DFT-PBEsol run on monoclinic NiNb in P2₁/m, monoclinic, in the NiHf lattice (remark: without LO-TO splitting) finished: highest zone-center phonon = 233 cm⁻¹
HSE12s run on tetragonal Pd₃Zn in I4/mmm, tetragonal (remark: without LO-TO splitting) finished: highest zone-center phonon = 213 cm⁻¹
PET-MAD-S 1.6 (machine-learned potential) run on Li4AuCl3 in Pm-3m (remark: without LO-TO splitting) finished: highest zone-center phonon = 306 cm⁻¹
DFT-PBEsol run on orthorhombic RhNiAg₄ in Pmmm, orthorhombic, in the RhPdAg₄ lattice (remark: without LO-TO splitting) finished: highest zone-center phonon = 187 cm⁻¹
SevenNet-l3i5 (machine-learned potential) run on LaPdAuAg in R3m (remark: without LO-TO splitting) finished: highest zone-center phonon = 146 cm⁻¹
DFT-HSE06 run on YLaInSn in F-43m (remark: without LO-TO splitting) finished: highest zone-center phonon = 117 cm⁻¹
DFT-r2SCAN run on tetragonal GaAl₂BN₄ in I4̄2m, tetragonal, at a pressure of 9 GPa (remark: without LO-TO splitting) finished: highest zone-center phonon = 845 cm⁻¹
rev-vdW-DF2 run on hcp ruthenium (remark: without LO-TO splitting) finished: highest zone-center phonon = 260 cm⁻¹
DFT-r2SCAN run on orthorhombic K₂PtS₂ in Cmc2₁, orthorhombic, at a pressure of 4 GPa (remark: without LO-TO splitting) finished: highest zone-center phonon = 373 cm⁻¹
PET-OMat-S (machine-learned potential) run on CoNi2Al in R-3m (remark: without LO-TO splitting) finished: highest zone-center phonon = 351 cm⁻¹
DFT-PBEsol run on rhombohedral LaCuSe₂ in R3̄m, rhombohedral (remark: without LO-TO splitting) finished: highest zone-center phonon = 325 cm⁻¹
rVV10 run on 3R-niobium disulfide (remark: without LO-TO splitting) finished: highest zone-center phonon = 370 cm⁻¹; vs experimental value: highest zone-centre phonon = 450 cm⁻¹ (3-layer polytype, Raman spectroscopy)